## trigonal Y3Sc2InN6 (P3m1, #156)
PET-OMat-S (machine-learned potential) results
mean atomic volume: 13 Å³/atom

## tetragonal thallium monosulfide (I4/mcm, #140), 8 GPa
DFT-r2SCAN results
mean atomic volume: 22 Å³/atom
experimental value: TlS (I4/mcm) at ambient pressure: volume = 25.76 Å³/atom (diffraction)